Calculated properties

compound  symmetry  system  method  remark  result  experiment
γ-tungsten(VI) oxide  -  -  r2SCAN meta-GGA  -  calculated maximum gap around the Fermi energy 1.822 eV; calculated E_gap (HOMO-LUMO) 1.822 eV  band gap 2.8 eV (monoclinic)
triclinic Ga₅Al₂As₂Sb₅  P1, no. 1  P_Sb (site 1 of 5), 1 out of 10  HISS  -  calculated maximum gap around the Fermi energy 1.127 eV; calculated E_gap (HOMO-LUMO) 1.127 eV  -
trigonal BaMgBiH  P3m1, no. 156  neutral V_Bi, cell size N_atoms = 32  HSE06 hybrid DFT  doubtful  calculated maximum gap around the Fermi energy 0.702 eV; net spin magnetization integrated over the cell 0.500 Bohr magnetons; max. atomic spin moment ms 0.019 Bohr magnetons  -
rhombohedral RbAuF₆  R-3, no. 148  neutral V_F, cell size N_atoms = 24  HSEsol  -  calculated maximum gap around the Fermi energy 3.019 eV; calculated E_gap (HOMO-LUMO) 3.019 eV; net spin magnetization integrated over the cell 1 Bohr magnetons; max. atomic spin moment ms 0.461 Bohr magnetons  -
rhombohedral ZnReF₆  R-3, no. 148  Cd_Zn, 1 out of 4  DD-RSH-CAM  -  calculated maximum gap around the Fermi energy 7.401 eV; calculated E_gap (HOMO-LUMO) 7.401 eV; net spin magnetization integrated over the cell 12 Bohr magnetons; max. atomic spin moment ms 1.916 Bohr magnetons  -
monoclinic Zn₃Ta₂O₈  C2/c, no. 15  Ca_Zn (site 2 of 2), 1 out of 6  HSE06 hybrid DFT  -  calculated maximum gap around the Fermi energy 5.267 eV; calculated E_gap (HOMO-LUMO) 5.267 eV  undoped Zn3Ta2O8 (C2/c): band gap 4.5 eV (powder, UV-Vis diffuse reflectance)
rhombohedral HfSeH₂  R3m, no. 160  -  BLYP  -  calculated maximum gap around the Fermi energy 0.832 eV; calculated E_gap (HOMO-LUMO) 0.832 eV  -
Ga3Al4BN8  Cm  neutral Al vacancy (site 3 of 3), 32-atom cell  HSE06 hybrid DFT  doubtful: the cell, or its vacuum, may be too small for this result  calculated maximum gap around the Fermi energy 2.249 eV; calculated E_gap (HOMO-LUMO) 1.586 eV; net spin magnetization integrated over the cell 1 Bohr magnetons; max. atomic spin moment ms 0.550 Bohr magnetons  -
sodalite-type tetracalcium trialuminate  -  -  r2SCAN+D3(BJ)-ATM  -  calculated maximum gap around the Fermi energy 4.552 eV; calculated E_gap (HOMO-LUMO) 4.552 eV  -
rhombohedral InGa₂Al₄N₇  R3m, no. 160  neutral Liᵢ, cell size N_atoms = 42  DFT-LDA  -  calculated maximum gap around the Fermi energy 1.081 eV; calculated E_gap (HOMO-LUMO) 0.000 eV  -
rhombohedral bismuth ferrite  R3c, no. 161  Rh_Bi, 1 out of 8  HISS  -  calculated maximum gap around the Fermi energy 3.913 eV; calculated E_gap (HOMO-LUMO) 3.913 eV; net spin magnetization integrated over the cell 0.000 Bohr magnetons; max. atomic spin moment ms 4.154 Bohr magnetons  -
orthorhombic SiSe2  Ibam  Li substituting for Si, 1 in 12  DD-r2SCANH  -  calculated maximum gap around the Fermi energy 1.746 eV; calculated E_gap (HOMO-LUMO) 0.844 eV; net spin magnetization integrated over the cell 3 Bohr magnetons; max. atomic spin moment ms 0.453 Bohr magnetons  undoped SiSe2 (phase not stated): band gap 2.4 eV
tetragonal copper zinc silicon selenide (Cu₂ZnSiSe₄)  I-42m, no. 121  In_Zn, 1 out of 4  HSE06 hybrid DFT  doubtful: the cells may be in different spin or electronic states, so their differences needn't come from the stated change  calculated maximum gap around the Fermi energy 0.799 eV  Cu2ZnSiSe4 (Pmn21): band gap 2.35 eV (roughly, a direct gap, at room temperature, by electrolyte electroreflectance, on a single crystal)
orthorhombic In₅Ga₂P₅As₂  Imm2, no. 44  Sb_As (next to 4 In), 1 out of 4  GW (G₀W₀@r2SCAN)  -  calculated maximum gap around the Fermi energy 0.902 eV; calculated E_gap (HOMO-LUMO) 0.902 eV  -
tetragonal SnGeSe₄  P-42c, no. 112  neutral Sn_Ge, cell size N_atoms = 24  vdW-DF-C09  -  calculated maximum gap around the Fermi energy 0.609 eV; calculated E_gap (HOMO-LUMO) 0.609 eV  -
LuAlNb2O8  P1  neutral O vacancy (site 8 of 8), 36-atom cell  r2SCAN+D3(BJ)  -  calculated maximum gap around the Fermi energy 2.638 eV; calculated E_gap (HOMO-LUMO) 1.108 eV  -
rhombohedral Cd₇Se₃Te₄  R3m, no. 160  Sb_Se (site 1 of 3), 1 out of 9  r2SCAN+D4  doubtful: the moment doesn't fit the electron count, so bands are partly filled on this k-mesh  calculated maximum gap around the Fermi energy 0.655 eV; calculated E_gap (HOMO-LUMO) 0.000 eV  -
In7P6Sb  Cm  Pb substituting for In (site 5 of 7), 1 in 21  HISS  -  calculated maximum gap around the Fermi energy 0.291 eV; calculated E_gap (HOMO-LUMO) 0.000 eV  -
wolframite-type indium niobate  -  Ag_Nb, 1 out of 4  HSE06 hybrid DFT  -  calculated maximum gap around the Fermi energy 2.440 eV; calculated E_gap (HOMO-LUMO) 2.024 eV  -
monazite-type CaSeO4  P21/c  neutral Ca vacancy, 24-atom cell  HSE06 hybrid DFT  doubtful: a hybrid seldom loses a moment, so this one has probably kept a false state from its start  calculated maximum gap around the Fermi energy 3.183 eV; calculated E_gap (HOMO-LUMO) 0.183 eV; net spin magnetization integrated over the cell 0.000 Bohr magnetons; max. atomic spin moment ms 0.572 Bohr magnetons  -
trigonal sodium hexafluorozirconate (Na₂ZrF₆)  P-31m, no. 162  -  HSE06 hybrid DFT  -  calculated maximum gap around the Fermi energy 9.336 eV; calculated E_gap (HOMO-LUMO) 9.336 eV  -
rhombohedral Zn₂SeTe  R3m, no. 160  neutral Zn_Te, cell size N_atoms = 28  r2SCAN meta-GGA  -  calculated maximum gap around the Fermi energy 0.936 eV; calculated E_gap (HOMO-LUMO) 0.455 eV  undoped ZnSe0.5Te0.5 (alloy, F-43m): band gap 2.12 eV
orthorhombic Sn₂ZnO₃  Pmmn, no. 59  -  GW (G₀W₀@r2SCAN)  -  calculated maximum gap around the Fermi energy 1.643 eV; calculated E_gap (HOMO-LUMO) 1.643 eV  -
rhombohedral Mn₂InTaO₆  R3, no. 146  N_O (site 1 of 2), 1 out of 24  evGW@r2SCAN  -  calculated maximum gap around the Fermi energy 4.055 eV; calculated E_gap (HOMO-LUMO) 4.055 eV  -